Computed values

When hexagonal Ga2Sr [#191] is calculated with revPBE, the volume is 27.4 Å³/atom.
When Dy7Mn4HgGe12 [P4/m] is calculated with PBE, the volume is 19.6 Å³/atom.
We ran LDA on monoclinic Ti2ZrPb3O9 [#8] and found that its volume is 12.7 Å³/atom.
When B1 NaH (+2% biaxial strain in the (001) plane) is calculated with PBE+D3(BJ), the volume is 13.7 Å³/atom. Experiment gives unstrained NaH (Fm-3m) a volume of 14.53 Å³/atom (diffraction).
When hexagonal SnGe [#186] is calculated with GFN1-xTB (tight binding), the volume is 28.3 Å³/atom.
We ran PET-OMat-S (machine-learned potential) on trigonal AlGaP2 [#156] and found that its volume is 20.9 Å³/atom.
When orthorhombic CoPd5Si2Ge [#38] (-2% uniaxial strain along [100]) is calculated with PBEsol, the volume is 13.7 Å³/atom.
We ran PBEsol on ellisite (Tl3AsS3) and found that its volume is 25.6 Å³/atom. Experiment gives it a volume of 26.41 Å³/atom (diffraction).
We ran RPBE on MgAgAs-type SnAuSc and found that its volume is 23.5 Å³/atom. As measured, it has a volume of 22.04 Å³/atom (diffraction).
We ran Stillinger-Weber (force field) on monoclinic HgCd3S3Se [#6] (+1.5% uniaxial strain along [001]) and found that its volume is 25.8 Å³/atom.
We ran PBE on tetragonal Ti2SrCaO6 [#123] (at 3 GPa) and found that its volume is 11.8 Å³/atom.
We ran SevenNet-l3i5 (machine-learned potential) on hexagonal Cd2MgSe3 [#186] and found that its volume is 29.0 Å³/atom.
When orthorhombic Al4NPAs2 [#25] is calculated with LDA, the volume is 19.9 Å³/atom.
We ran PET-MAD-S 1.6 (machine-learned potential) on ZnGa2S4 [C2] and found that its volume is 21.0 Å³/atom.
We ran r²SCAN on tetragonal InAgLa2Sb4 [#115] (at 6 GPa) and found that its volume is 25.6 Å³/atom.
When rhombohedral ZrHfAl4C5 [#160] (+2% biaxial strain in the (0001) plane) is calculated with r²SCAN, the volume is 12.3 Å³/atom.
We ran PBEsol on cubic vacancy-ordered double perovskite Rb2TeI6 and found that its volume is 42.3 Å³/atom.
We ran PBE on wurtzite InN [P63mc] and found that its volume is 16.1 Å³/atom. When it is measured, the volume is 15.39 Å³/atom (diffraction).
We ran LDA on trigonal ZrPCl [#156] (+0.8% biaxial strain in the (0001) plane) and found that its volume is 22.3 Å³/atom.
When monoclinic NbScS4 [#10] (+2.25% biaxial strain in the (100) plane) is calculated with rev-vdW-DF2, the volume is 21.3 Å³/atom.
When HgGa2S4 [I-4] (at 2 GPa) is calculated with SevenNet-0 (machine-learned potential), the volume is 22.6 Å³/atom. Experiment gives HgGa2S4 (I-4) at ambient pressure a volume of 22.21 Å³/atom (diffraction).
We ran PBE on double perovskite InNaCs2Cl6 and found that its volume is 31.0 Å³/atom.
When tetragonal Li4BN2Cl [#123] is calculated with PET-MAD-S 1.6 (machine-learned potential), the volume is 17.3 Å³/atom.
We ran PET-MAD-S 1.6 (machine-learned potential) on Ta3W2C5 [R-3m] (+1.5% biaxial strain in the (0001) plane) and found that its volume is 11.0 Å³/atom.